DFT results

Formula, Space group, System, Theory, Remark, top zone-centre optical mode [cm^-1], expt.
Al5W, "R32, #155", +3.6% uniaxial strain along [1-100], HISS, without LO-TO splitting, 420, -
ordered InAs0.25P0.25Sb0.5, "I-4, #82", +2% uniaxial strain along [001], SOGGA, without LO-TO splitting, 302, -
CuKS, "Pnma, #62", -, GGA-PBEsol, without LO-TO splitting, 429, -
AgCuInTe4Tl, "I-4, #82", -, BEEF-vdW, without LO-TO splitting, 157, -
LiO3Ta, "Pm-3m, #221", -, r2SCAN meta-GGA, without LO-TO splitting, 608, -
F6LiTlZr, "P312, #149", -, HSE06 hybrid DFT, without LO-TO splitting, 578, -
Cl4CuNa3, "I-42m, #121", -, r2SCAN meta-GGA, without LO-TO splitting, 221, -
ordered Zn0.5Cd0.5S0.5Se0.5, "Cm, #8", "+1% biaxial strain in the (001) plane, other dimensions held", GGA-PBEsol, without LO-TO splitting, 291, -
full-Heusler AlCo2Fe, -, -1.5% uniaxial strain along [111], SevenNet-0 (machine-learned potential), without LO-TO splitting, 329, -
ilmenite-type LiNbO3, "R-3, #148", +1% biaxial strain in the (0001) plane, GGA-PBEsol, without LO-TO splitting, 765, "unstrained LiNbO3 (R-3): highest zone-centre phonon = 738 cm⁻¹ (powder, Raman scattering)"
AuCuRb2Te2, "C2/m, #12", -, rev-vdW-DF2, without LO-TO splitting, 263, -
ordered Mg0.5Hg0.5Se0.75Te0.25, "P3m1, #156", "+2% biaxial strain in the (0001) plane, other dimensions held", SevenNet-l3i5+D3(BJ) (machine-learned potential), without LO-TO splitting, 276, -